First-principles data

Task: estimate the vdW-DF2 result for CaMg2 (P63/mmc).
Answer: volume 28.2 Å³/atom
Measurements on CaMg2 (P63/mmc) find a volume of 28.74 Å³/atom (293 K, diffraction).

Task: estimate the rev-vdW-DF2 result for ThSi2 (thorium silicide) (P6/mmm).
Answer: volume 20.4 Å³/atom
Experiment gives ThSi2 (P6/mmm) a volume of 19.35 Å³/atom (diffraction).

Q: What does optB86b-vdW give for spinel NiCr2O4 (Fd-3m)?
A: The volume is 10.1 Å³/atom.
When it is measured, the volume is 10.24 Å³/atom (302 K, diffraction).

Q: What does PBE+D3 give for ZrTe3O8 (Ia-3)?
A: The volume is 14.9 Å³/atom.
As measured, it has a volume of 15.06 Å³/atom (293 K, diffraction).

Task: estimate the r2SCAN+U result for M-type hexaferrite BaFe12O19.
Answer: volume 11.0 Å³/atom
Experiment gives it a volume of 10.75 Å³/atom (diffraction).

Q: What does HSEsol give for Tl3AsS4 (Pnma)?
A: The volume is 27.2 Å³/atom.
In experiments on it, the volume is 27.39 Å³/atom (diffraction).

Task: estimate the vdW-DF2 result for half-Heusler TiCoSb (F-43m).
Answer: volume 18.3 Å³/atom

Q: What does r2SCAN+D3 give for Li2B4O7 (I41cd)?
A: The volume is 8.7 Å³/atom.
Experimentally, it has a volume of 8.89 Å³/atom (diffraction).

Task: estimate the r2SCAN-L result for NiB (nickel boride) (Cmcm).
Answer: volume 8.1 Å³/atom
In experiments on it, the volume is 8.02 Å³/atom (diffraction).

Task: estimate the rev-vdW-DF2 result for ferroelectric LiTaO3 (R3c).
Answer: volume 10.6 Å³/atom
Experimentally, it has a volume of 10.56 Å³/atom (diffraction).

Task: estimate the PBE+D3 result for alpha-Cs3Sb2Cl9 (P321).
Answer: volume 33.3 Å³/atom
As measured, Cs3Sb2Cl9 (P321) has a volume of 33.68 Å³/atom (diffraction).

Q: What does BLYP give for YbAs (ytterbium arsenide) (Fm-3m)?
A: The volume is 26.0 Å³/atom.
As measured, it has a volume of 23.12 Å³/atom (diffraction).

Task: estimate the AM05 result for B27-TiB.
Answer: volume 10.4 Å³/atom
As measured, it has a volume of 10.67 Å³/atom (diffraction).

Q: What does BEEF-vdW give for ilmenite MgTiO3?
A: The volume is 10.6 Å³/atom.
Experimentally, MgTiO3 (R-3) has a volume of 10.25 Å³/atom (diffraction).

Q: What does r2SCAN-L give for α-Ta5Si3?
A: The volume is 15.9 Å³/atom.
When it is measured, the volume is 15.44 Å³/atom (diffraction).

Task: estimate the rev-vdW-DF2 result for C14 YOs2 (P63/mmc).
Answer: volume 17.9 Å³/atom